First-principles data

formula, space group, system, theory, remark, result, experimental value
NbSTe, P3m1, at the lattice parameters of VSTe, rVV10, without LO-TO splitting, highest-frequency Γ mode without LO–TO splitting 334 cm^-1, -
C49 hafnium digermanide, -, uniaxially strained by +1% along [001], MACE-MPA-0 (machine-learned potential), -, elastic strain energy 0.924 meV per atom; uniaxial stress (tension positive) 1.669 GPa, -
TaZnGaAl, I-4m2, -, HISS, without LO-TO splitting, highest-frequency Γ mode without LO–TO splitting 381 cm^-1, -
GaAlBP₃, P3m1, -, PBEsol, -, lowest zone-center optical phonon frequency (negative if imaginary) 81.06 cm^-1, -
Ru3AuAl4, Pmmm, -, r2SCAN+SOC, -, E_f -0.7 eV atom⁻¹, -
SrCaCu₂Ga₂, P3̄m1, -, PBEsol, -, c-axis resistivity scaling figure of merit (ρ0λ) 19.98 10⁻¹⁶ Ω m², -
Cd2Hg2SeTe3, R3m, -, LDA, -, E_f -0.3 eV atom⁻¹, -
chalcostibite CuSbS2, Pnma, -, PBEsol+D3(BJ), -, theoretical minimum direct band gap 0.788 eV, "smallest direct gap = 1.45 eV (powder, diffuse reflectance)"
CaAgCuSi₂, I4̄m2, -, HISS, -, bulk modulus B 86 GPa, -
Zn4AsPN6, Cm, +1% biaxial strain in the (010) plane, r2SCAN, -, elastic strain energy 2.424 meV per atom; average in-plane stress (tensile positive) 3.513 GPa, -
Al₄CoNi, P2/m, -, r2SCAN-L, -, mean atomic volume 13 Å³ per atom, -
YCuIn₅, P4/mmm, -, SevenNet-l3i5 (machine-learned potential), -, Hill-averaged shear modulus GH 7.99 GPa; VRH Young's modulus 22.79 GPa; single-crystal elastic constant C11 61.62 GPa; single-crystal elastic constant C12 47.60 GPa; single-crystal elastic constant C13 45.35 GPa; single-crystal elastic constant C33 60.84 GPa, -